optB86b-vdW gives NSc2Ti6 (space group Fm-3m, #225) (ε_[001] = +3%, uniaxial) a DOS within ~0.2 eV of E_F of 1.341 states/eV per atom. HSE06 predicts that Zr3Pt2NiSi3 (space group P3m1) (on the lattice of Ti3Pt2NiSi3) has a CBM effective mass of 0.97 m_0. SevenNet-0 (machine-learned potential) gives Pt2SSe (space group P-4m2) an average volume per atom of 20.6 A^3/atom. HSE06 gives SeTe7Zn8 (space group Pmm2, #25) a calculated E_gap of 2.00 eV. PBEsol predicts that As6BiK3Se12 (space group P-3, #147) has an average volume per atom of 28.0 A^3/atom. r2SCAN gives C3H5N9 (space group P-1) (+2% biaxial strain in the (001) plane, other dimensions held) a calculated E_gap of 3.66 eV. GW (G0W0@HSE06) gives C2N4Si (space group Pn-3m, #224) (under biaxial strain of +2.4% in the (111) plane) a calculated E_g (direct) of 6.984 eV and a median energy of optical excitations of 10.35 eV. HSE06 predicts that Cr2N4NbTi (space group Pmm2, #25) (under 4.5 GPa pressure) (remark: doubtful) has a maximum spin magnetic moment on a single atom of 2.682 μ_B. LDA predicts that C5H12O4 (space group I-4, #82) (under 4 GPa pressure) has a harmonic average of the effective mass of holes over crystal directions of 2.177 m_0. PBEsol predicts that CuIn2Pd6 (space group C2/m, #12) has a ρ of 11.24 g cm⁻³, a mean nearest-neighbor separation of 2.654 Å, a lattice parameter a of 7.521 Å, a unit cell dimension b of 4.507 Å, a unit cell dimension c of 8.129 Å and a lattice angle β of the conventional cell of 93.10 deg. PBEsol predicts that AsErPd (space group F-43m, #216) has a ΔH_f of -0.99 eV/atom. LDA (VWN) gives CoNi (space group Pm-3m, #221) a net spin moment of 1.12 μB/atom. Experiment gives CoNi (Fm-3m) a saturation moment per atom of 1.2 μB (extrapolated to 0 K and infinite field, magnetic induction). r2SCAN gives Cu5S7Sn2 (space group C2, #5) (under biaxial strain of +1.2% in the (100) plane) an average volume per atom of 19.7 A^3/atom. In the lab, unstrained Cu5S7Sn2 (C2) shows a volume of 19.59 Å³/atom (293 K, diffraction). PBEsol predicts that GdInS2 (space group R-3m, #166) has a CBM effective mass of 3.29 m_0. PET-OMat-S (machine-learned potential) gives AsNi9Ru2 (space group P4/mmm, #123) a K_0 of 190 GPa. GAM gives KSe4TaTl2 (space group I-42m, #121) (in the unit cell of RbTl2TaSe4) a harmonic average of the effective mass of holes over crystal directions of 1.247 m_0, a second-order elastic constant C11 of 36.19 GPa, a second-order elastic constant C12 of 5.33 GPa, a second-order elastic constant C13 of 6.50 GPa and a second-order elastic constant C33 of 18.07 GPa.